Computed values

r2SCAN+rVV10 predicts that AgInSn2As4 (I-4, No. 82) has a bulk modulus B of 60 GPa.
r2SCAN predicts that Mn7B3 (P6_3mc, No. 186) has a ρ of 6.62 g/cc, an energy relative to competing phases of 105 meV atom⁻¹, a cohesive energy of the solid of 4.29 eV per atom and a D(EF) of 0.52 per eV per atom.
r2SCAN predicts that BaAu3GaS4 (Pbca, No. 61) has a ΔHf of -0.9 eV per atom.
Experimentally, ScOBr (Pmmn) has a volume of 20.36 Å³/atom (293 K, diffraction). r2SCAN+D4 gives ScOBr (scandium oxybromide) (P4/nmm, No. 129) a volume per atom of 18 Å3/atom.